Computed values

GeSi2O6 (space group C2)
functional: PBE
mean distance from the Ge site to its 4 nearest neighbours: 1.753 Å

AlB3N4 (space group Imm2), P = 1.5 GPa
functional: GFN1-xTB (tight binding)
remark: doubtful: it relaxed to a cell whose proportions differ from the given one's by over 8%
volume: 11 Å³ per atom

Nb2Zr2HfN5 (space group I4mm), P = 10 GPa
functional: PBE
density of states within about 0.2 eV of the Fermi level: 0.332 states/eV per atom

zinc-blende Si0.5Ge0.5
functional: LDA
volume: 21 Å³ per atom

GeSi3O8 (space group Immm)
functional: SevenNet-l3i5 (machine-learned potential)
energy of formation: -2.3 eV per atom

CrNa6O5 (space group Cmcm)
functional: PBE+U
lattice constant a: 10.36 Å
lattice constant b: 5.611 Å
lattice constant c: 10.60 Å

V2NbHfO8 (space group C2/m), (100) biaxial strain, ε = +1.2%
functional: RPBE
remark: doubtful
density of states within about 0.4 eV of the Fermi level: 0.490 states/eV per atom
spin polarisation near the Fermi level: 99.42 %

GeBiSb3Te7 (space group P3m1)
functional: rev-vdW-DF2
volume: 32 Å³ per atom

antifluorite lithium telluride, P = 0.5 GPa
functional: PBE
mean electron mass: 0.36 electron masses

SnIn (space group P6_3/mmc)
functional: r²SCAN
volume: 29 Å³ per atom

Ba2SbI (space group P4/mmm), +1.6% biaxial strain in the (001) plane
functional: revPBE+D3(BJ)
lowest optical phonon at the zone centre (negative if imaginary): 33.09 cm⁻¹

Pb3C2Ge (space group I-4m2)
functional: PBE
lowest optical phonon at the zone centre (negative if imaginary): 35.52 cm⁻¹

WTa (space group R-3m)
functional: PBEsol
density: 17.75 g/cm³
mean distance to the nearest neighbour: 2.817 Å
lattice constant a: 2.817 Å
lattice constant c: 14.90 Å
shortest distance from W to another atom: 2.817 Å

A15 IrMo3, +1.5% equibiaxial strain in (110), other strain components zero
functional: LDA
density of states within about 0.2 eV of the Fermi level: 1.273 states/eV per atom

Al5ScN6 (space group C2/m), +2% [010] uniaxial strain, lateral dimensions fixed
functional: PET-OMat-S+D3(BJ) (machine-learned potential)
energy relative to the unstrained cell: 5.635 meV/atom
uniaxial stress, positive in tension: 10.08 GPa

bismuth triiodide (space group P-31m)
functional: HSE06@PBE
calculated smallest direct gap: 2.786 eV
lab value: BiI3 (R-3): smallest direct gap 1.96 eV (single crystal, spectroscopic ellipsometry)

tantalum diselenide (space group P6_3/mmc)
functional: PBE+D3(BJ)
density of states within about 0.2 eV of the Fermi level: 0.775 states/eV per atom
Drude plasma energy (mean over directions): 3.228 eV
Drude plasma energy (in the basal plane): 3.555 eV
Drude plasma energy (along c): 2.449 eV
resistivity times mean free path, ρλ (mean over directions): 15.86 10⁻¹⁶ Ω m²
resistivity times mean free path, ρλ (in the basal plane): 12.40 10⁻¹⁶ Ω m²
lab value: plasma energy 0.746 eV (single crystal, along c, polarised reflectivity), plasma energy 0.746 eV (along c, from the spectral weight below 2,000 cm⁻¹, by infrared reflectivity, on a single crystal)

AlSc3O6 (space group R3)
functional: PBE
remark: doubtful
hole mass (harmonic mean over directions): 1.367 m_e

Mo5HfN6 (space group C2/m)
functional: PBEsol
mean distance from the Hf site to its 6 nearest neighbours: 2.199 Å

ordered SnSe0.5Te0.5 (space group R-3m)
functional: PBEsol
energy of formation: -0.4 eV per atom

cubic Laves phase Pd2Ca, P = 6 GPa
functional: PBE
lattice constant a: 7.598 Å
density: 7.661 g/cm³
mean distance to the nearest neighbour: 2.841 Å
shortest distance from Ca to its first shell of neighbours: 3.150 Å
longest distance from Ca to its first shell of neighbours: 3.290 Å
change in volume: -5.440 %
lab value: Pd2Ca (Fd-3m) at ambient pressure: a = 7.665 Å (powder)

WReS3Se (space group P3m1)
functional: PBE
density of states within about 0.2 eV of the Fermi level: 0.468 states/eV per atom
spin polarisation near the Fermi level: 17.74 %
largest spin moment on one atom: 0.424 μB

GaIn2As2Sb (space group I4mm)
functional: PBE
volume: 24 Å³ per atom

AlNbTiC (space group P-3m1), (0001) biaxial strain, ε = +1.5%
functional: PBE
lattice constant a: 3.138 Å
lattice constant c: 13.75 Å
density: 5.092 g/cm³
mean distance to the nearest neighbour: 2.344 Å
shortest distance from Nb to its first shell of neighbours: 2.188 Å
longest distance from Nb to its first shell of neighbours: 2.188 Å